Simulation summary

We ran vdW-DF2 on PbTiAs2O8 (C2/m, #12) ((010) plane strained biaxially by +4.5%, remaining dimensions unchanged) (remark: doubtful) and found that its CBM effective mass is 1.19 m0.
We ran HSE06+BSE on AgSnGaF6 (P3, #143) ((0001) plane strained biaxially by -1.5%) and found that its binding energy of the first direct exciton is 2.039 eV, its excitation energy of the lowest-lying bright excitonic state is 4.511 eV and its BSE refractive index at 589 nm is 1.921.
We ran r²SCAN on Mg2Y3Ga (P-3m1, #164) and found that its crystallographic density Dx is 4.167 g cm⁻³, its average nearest-neighbour interatomic distance is 3.175 Å, its unit-cell edge length a is 5.244 Å, its c is 6.444 Å and its ⟨d⟩ from the Ga site to its 8 NNs is 3.193 Å.
When La2PdZnO6 (R-3, #148) is calculated with GGA-PBEsol, the heat of formation is -2.29 eV atom⁻¹.
When CaPtAs2 (Cmcm, #63) is calculated with PET-OMat-S (machine-learned potential) (remark: without LO-TO splitting), the maximum zone-center phonon frequency (no LO-TO splitting) is 243 1/cm.
When Hf4CrC2N3 (I4mm, #107) is calculated with GGA-PBEsol (remark: not the ground state), the heat of formation is -1.25 eV atom⁻¹.
When Pt2CoAl4 (P4/mmm, #123) is calculated with r²SCAN, the bulk modulus B is 163 GPa.
In experiments on LuF3 (Pnma), the density is 8.44 g/cm³. When LuF3 (lutetium fluoride) (Pmmn, #59) is calculated with GGA-PBEsol, the crystallographic density Dx is 8.598 g cm⁻³, the average nearest-neighbour interatomic distance is 2.276 Å, the unit-cell edge length a is 3.602 Å, the lattice parameter b is 4.803 Å, the c is 5.178 Å and the ⟨d⟩ from the Lu site to its 10 NNs is 2.365 Å.
We ran r2SCAN+rVV10 on C3H20N4Se10 (Fmm2, #42) and found that its CBM effective mass is 0.99 m0.
When RuNi3Pt2 (P3m1, #156) is calculated with GGA-PBEsol, the volume per atom is 12.7 Å³ per atom.
When Cr3Si-type trimolybdenum silicide (-4.5% axial strain in the [001] direction) is calculated with WC (remark: doubtful), the D(E) averaged from about 0.2 eV below to about 0.2 eV above EF is 0.501 states/eV per atom.
When YLuH2O2S2 (Pm, #6) ((001) plane strained biaxially by -1.2%) is calculated with GGA-PBEsol, the volume per atom is 14.4 Å³ per atom.
When LiAgSO4 (I-4, #82) is calculated with GGA-PBEsol, the elastic modulus C33 is 58.49 GPa, the elastic modulus C44 is 13.47 GPa, the polycrystalline Poisson's ratio ν (Hill average) is 0.391, the vL (polycrystal) is 4.218 km/s, the transverse elastic wave velocity in the polycrystal is 1.787 km/s and the Debye temperature ΘD from the average sound velocity is 251.0 K.
We ran r²SCAN on MnFe2Ni8 (C2/m) (+3.6% uniaxial strain along [100], other dimensions held) and found that its D(E) averaged from about 0.4 eV below to about 0.4 eV above EF is 0.766 states/eV per atom, its near-EF spin polarization is -60.91 % and its largest local magnetic moment (spin contribution) is 3.621 μ_B.
When C4H12Br4FeAs (F-43m, #216) (at 2 GPa) is calculated with r2SCAN+rVV10, the volume per atom is 13.1 Å³ per atom.
We ran AM05 on Nb3Mn5Co3Zn (P3m1) and found that its magnetization M is 0.07 μB per atom.
We ran M06-HF on InGa2Al2P5 (I-4m2) and found that its theoretical VBM–CBM gap is 5.86 eV.
When BaZnGe2O6 (R-3, #148) is calculated with GGA-PBEsol, the Hill shear modulus is 46.88 GPa, the VRH Young's modulus is 122.8 GPa, the elastic modulus C11 is 243.4 GPa, the elastic modulus C12 is 86.93 GPa and the elastic modulus C13 is 34.18 GPa.
We ran PET-OMat-S (machine-learned potential) on chalcopyrite ZnSiP2 (I-42d) (-2.4% biaxial strain in the (110) plane) and found that its volume per atom is 18.7 Å³ per atom.
When Hf5Fe4Al (P4/mmm, #123) is calculated with GGA-PBEsol, the lowest q = 0 optical phonon frequency ν_opt (minus sign if imaginary) is 44.23 1/cm.
When Mg2Pb2SSe3 (P3m1) is calculated with GGA-PBEsol, the direction-averaged optical dielectric constant is 6.664 and the direction-averaged n(0) is 2.581.
When Y2O2Te (yttrium oxytelluride) (I4/mmm, #139) ((110) plane strained biaxially by +2%, remaining dimensions unchanged) is calculated with GGA-PBEsol, the harmonic average of the effective mass of holes over crystal directions is 0.419 m0, the strain energy is 8.967 meV atom⁻¹ and the mean biaxial stress (tension positive) is 3.691 GPa.
As measured, CoAl (Pm-3m) has a density of 6.14 g/cm³ (B2, from lattice parameters) and a = 2.86 Å. We ran GGA-PBEsol on B2 cobalt aluminide (Pm-3m, #221) and found that its crystallographic density Dx is 6.344 g cm⁻³, its average nearest-neighbour interatomic distance is 2.444 Å, its unit-cell edge length a is 2.823 Å and its smallest separation between any cobalt atom and another atom is 2.444 Å.
We ran GGA-PBEsol on LuAlO3 (LuAP) (R3m, #160) (using the BiAlO3 cell parameters) and found that its harmonic average of the effective mass of holes over crystal directions is 1.027 m0 and its median energy of optical transitions is 8.430 eV.